Computed values

Within PBE, BaCaYTaO<sub>6</sub> (space group F-43m, cubic) (remark: doubtful) is found to have a harmonic mean of the directional hole effective masses of 1.387 m_0. Within PBEsol, In<sub>2</sub>Ga<sub>2</sub>PAs<sub>2</sub>Sb (space group Pmm2, orthorhombic) (uniaxially strained by +0.8% along [001]) is found to have a d<sub>max</sub> from As to its first coordination shell of 2.626 Å and a mean transverse strain ε<sub>trans</sub> of -0.273 %. Ge<sub>3</sub>Si (space group P6<sub>3</sub>mc, hexagonal) was studied in PET-OMat-S (machine-learned potential) (remark: without LO-TO splitting), where its highest optical phonon frequency at Γ equals 380 cm-1. Within WC, Cs<sub>3</sub>Cl<sub>2</sub>Br (space group Immm, orthorhombic) is found to have a formation energy per atom of -2.19 eV per atom. Within r2SCAN, tetragonal Ruddlesden-Popper Sr<sub>3</sub>Hf<sub>2</sub>O<sub>7</sub> is found to have a calculated E<sub>g</sub> (direct) of 4.484 eV. MgZnO2 (space group Cm) (+1% biaxial strain in the (010) plane) was studied in LDA, where its m<sub>e</sub>* equals 0.25 m_0. Within PBE, GaAlN2 (space group P3m1) (-1.5% biaxial strain in the (0001) plane) is found to have an atomic volume of 10.9 Å^3/atom. BiSb (space group P2/m, monoclinic) (+4.5% [001]/[010] shear strain) was studied in MACE-MPA-0 (machine-learned potential), where its E<sub>strained</sub> − E<sub>unstrained</sub> equals 1.538 meV per atom and its shear stress component equals 0.316 GPa. Within PBE+D3(BJ), Cu<sub>2</sub>GaBS<sub>4</sub> (space group I-4, tetragonal) is found to have a harmonic mean of the directional hole effective masses of 0.869 m_0. Within PET-MAD-S 1.6 (machine-learned potential), cubic LaAlO<sub>3</sub> (space group Pm-3m, cubic) (+1.12% [001]/[110] shear strain) is found to have an E<sub>strained</sub> − E<sub>unstrained</sub> of 0.732 meV per atom and a shear stress component of 1.892 GPa. Within GW (G0W0 from PBE), In<sub>2</sub>GaP<sub>3</sub> (space group Imm2, orthorhombic) (uniaxially strained by -2.4% along [001]) is found to have a calculated E<sub>g</sub> (direct) of 1.464 eV. wurtzite InAs (-3% isotropic strain within the (0001) plane) was studied in PET-OMat-S+D3(BJ) (machine-learned potential) (remark: without LO-TO splitting), where its highest optical phonon frequency at Γ equals 220 cm-1. Measurements on InAs (P63mc) find a highest zone-centre phonon of 217.2 cm⁻¹ (nanostructure, 78 K, Raman scattering). An ultrathin sheet of Bi<sub>2</sub>Se<sub>3</sub> was studied in WC, where its E<sub>vac</sub> − E<sub>CBM</sub> equals 4.58 eV. Within PBEsol, K<sub>2</sub>MgF<sub>2</sub>Cl<sub>2</sub> (space group I4/mmm, tetragonal) is found to have a unit cell dimension a of 5.079 Å, a unit-cell edge length c of 12.48 Å, a density ρ of 2.182 g/cm³ and an average nearest-neighbour interatomic distance of 2.238 Å. Within PET-MAD-S 1.6 (machine-learned potential), Ti<sub>2</sub>SiGe (space group Pmmm, orthorhombic) (at p = 15 GPa) is found to have an atomic volume of 13.7 Å^3/atom. TiO<sub>2</sub>(B) (+3.6% axial strain along [001] at fixed cross-section) was studied in CHGNet 0.3.0 (machine-learned potential), where its E<sub>strained</sub> − E<sub>unstrained</sub> equals 10.45 meV per atom and its stress along the uniaxial loading direction (positive for tension) equals 6.817 GPa. TaW<sub>3</sub>Si<sub>8</sub> (space group C2/m, monoclinic) was studied in PBE, where its atomic volume equals 14.0 Å^3/atom. YSc<sub>2</sub>AlN<sub>4</sub> (space group I4/mmm, tetragonal) (+3% axial strain along [100] at fixed cross-section) was studied in LAK, where its m<sub>e</sub>* equals 0.33 m_0. Within r2SCAN, Ag<sub>4</sub>Cu<sub>3</sub>Al (space group Pmm2, orthorhombic) is found to have a calculated band gap of 0.00 eV. trigonal Se was studied in PBE (remark: doubtful: it relaxed to a cell whose proportions differ from the given one's by over 8%), where its modulus of rigidity (Hill average) equals 6.21 GPa, its Hill-averaged Young's modulus equals 15.06 GPa, its elastic tensor component C<sub>11</sub> equals 6.84 GPa, its elastic tensor component C<sub>12</sub> equals 1.99 GPa and its elastic tensor component C<sub>13</sub> equals 8.07 GPa. In the lab, it shows a shear modulus of 6.46 GPa (gray), a Young's modulus of 23.4 GPa (hexagonal, isotropic average of single-crystal elastic constants, ultrasonics), a C11 of 18.6 GPa (trigonal, single crystal, 298 K), a C12 of 7.3 GPa (trigonal, single crystal, 298 K) and a C13 of 26.2 GPa (hexagonal, single crystal, 300 K). Ta<sub>2</sub>NbSbO<sub>10</sub> (space group Pm, monoclinic) was studied in PBE, where its minimum first-shell coordination distance d<sub>min</sub> of Ta equals 1.873 Å and its d<sub>max</sub> from Ta to its first coordination shell equals 2.260 Å. SnSi<sub>5</sub> (space group P3m1, trigonal) was studied in MACE-MPA-0 (machine-learned potential), where its formation energy per atom equals 0.10 eV per atom. Within LDA, SrPbHf<sub>2</sub>O<sub>6</sub> (space group P4/nbm, tetragonal) is found to have an atomic volume of 13.3 Å^3/atom. Na<sub>2</sub>LiNi<sub>3</sub>O<sub>6</sub> (space group P-1, triclinic) (-3% isotropic strain within the (010) plane) was studied in HSE06, where its largest on-site spin moment equals 0.872 μB.